| formula | space group | case | functional | remark | result | expt. |
|---|---|---|---|---|---|---|
| Zr6NiInGa | P-6 | - | DFT (PBEsol) | - | V/N 20.1 Å3/atom | - |
| SnMo2C | P-6m2, hexagonal | on the lattice of Mo2GaC | r2SCAN meta-GGA | - | resistivity ρ at 300 K 30.7 μΩ·cm | - |
| Cs3RbAu2P2 | Pm | +3% biaxial strain in the (001) plane, other dimensions held | r2SCAN0 | - | calculated E_g^dir 2.264 eV | - |
| Pt4V | I4/m, tetragonal | - | DFT (PBEsol) | - | K_0 282 GPa | - |
| ReBi2CuO6 | C2/m, monoclinic | - | r2SCAN meta-GGA | - | lowest optical-branch frequency at the BZ center (negative for an imaginary mode) -67.41 cm^-1 | - |
| Al2ZnSe4 | I-42m, tetragonal | +2% biaxial strain in the (110) plane | PET-MAD-S 1.6+D3(BJ) (machine-learned potential) | - | V/N 24.3 Å3/atom | unstrained Al2ZnSe4 (I-4): volume 23.58 Å³/atom (diffraction) |
| Ba2SeS2 | C2/m, monoclinic | - | RPA@r2SCAN | - | formation energy from the elements -1.95 eV atom⁻¹ | - |
| ordered Cs0.2Rb0.8I0.4Cl0.6 | Immm, orthorhombic | - | DFT (PBEsol) | - | average electronic part of the relative permittivity 2.629; directionally averaged long-wavelength refractive index 1.621 | - |
| CdFr2H4 | I4/mmm, tetragonal | +1.8% shear strain between [001] and [110] | r2SCAN meta-GGA | without LO-TO splitting | ω_max(Γ) 1095 cm^-1 | - |
| SmKSe2 | R-3m, rhombohedral | at 1 GPa | HSE06 hybrid DFT | - | calculated energy band gap 0.00 eV | - |
| T2-Al2MgC2 | - | - | DFT (PBEsol) | - | V/N 11.4 Å3/atom | volume 11.49 Å³/atom (298 K, diffraction) |
| Au2Ta | P63/mmc, hexagonal | on the lattice of TaRh2 | DFT-LDA | - | density of states within about 0.2 eV of the Fermi energy 0.544 states/eV per atom | - |
| Hg3STe2 | Cmc21, orthorhombic | - | r2SCAN meta-GGA | without LO-TO splitting | ω_max(Γ) 249 cm^-1 | - |
| Hf2TiSSe5 | Cm | at 1.5 GPa | r2SCAN+D3(BJ) | - | V/N 22.7 Å3/atom | - |
| VInO2 | R-3m, rhombohedral | - | HSE06 hybrid DFT | - | formation energy from the elements -2.00 eV atom⁻¹ | - |
| AlSb | - | -3.6% biaxial strain in the (001) plane | HSE06 hybrid DFT | - | calculated E_g^dir 2.438 eV; ΔE vs. the undeformed cell 23.18 meV atom⁻¹; average in-plane normal stress (+ tensile, − compressive) -3.630 GPa | unstrained AlSb (F-43m): smallest direct gap 2.2 eV |
| Ag2Y3Ce | P4/mmm, tetragonal | - | DFT-LDA | doubtful: the average over energy may be far from the value at the Fermi level itself, and can even change the other way | density of states within about 0.4 eV of the Fermi energy 1.731 states/eV per atom | - |
| KSeO2H | P21/m, monoclinic | on the lattice of KSeO2F | RS-DDH | - | calculated energy band gap 5.57 eV | - |
| Zn6Cu2Ag2LuLa | Imm2, orthorhombic | +1.6% biaxial strain in the (010) plane, other dimensions held | SevenNet-l3i5 (machine-learned potential) | without LO-TO splitting | ω_max(Γ) 215 cm^-1 | - |
| C15 V2Ta | Fd-3m, cubic | +0.8% biaxial strain in the (111) plane | HSE06 hybrid DFT | - | V/N 14.8 Å3/atom | unstrained V2Ta (Fd-3m): volume 15.29 Å³/atom (diffraction) |
| WS3 | P4/ncc, tetragonal | - | HISS | - | calculated energy band gap 2.18 eV | - |
| orthorhombic InLaO3 | Pnma, orthorhombic | - | HSE06 hybrid DFT | - | calculated energy band gap 4.34 eV | - |
| LiScAuTl | F-43m | - | HSE06 hybrid DFT | - | calculated E_g^dir 1.203 eV | - |
| AlPtRhTi | I-4m2, tetragonal | on the lattice of TiCoPtAl | DFT-LDA | - | mean Fermi speed 2.942 10⁵ m/s | - |
| RuB | P-6m2 | - | DFT-LDA | - | V/N 9.8 Å3/atom | - |
| Ni5SbTe2 | I4/mmm, tetragonal | - | r2SCAN+rVV10 | - | V/N 16.9 Å3/atom | - |
| AsFCl2 | Cm, monoclinic | at 4.5 GPa | DD-RSH-CAM | - | calculated energy band gap 4.82 eV | - |
| Li5LuF8 | I-4m2, tetragonal | - | r2SCAN meta-GGA | doubtful: two programs disagree under PBEsol | calculated E_g^dir 8.265 eV | - |
| Nb2PtS4Se2 | C2/m, monoclinic | - | r2SCAN+D3(BJ) | - | formation energy from the elements -0.98 eV atom⁻¹ | - |
| B5P3NSb | R3m, rhombohedral | - | PET-OMat-S (machine-learned potential) | without LO-TO splitting | ω_max(Γ) 915 cm^-1 | - |
| AgInTe2 | I-42d | at 1 GPa | HSE06 hybrid DFT | - | calculated E_g^dir 1.036 eV | AgInTe2 (I-42d) at ambient pressure: smallest direct gap 1.12 eV (300 K, absorption) |
| ordered In0.5Ga0.5N | P3m1, trigonal | at 1.5 GPa | WC | - | calculated E_g^dir 0.313 eV | In0.5Ga0.5N (alloy, wurtzite, P63mc): band gap 1.75 eV (film, 295 K, optical absorption) |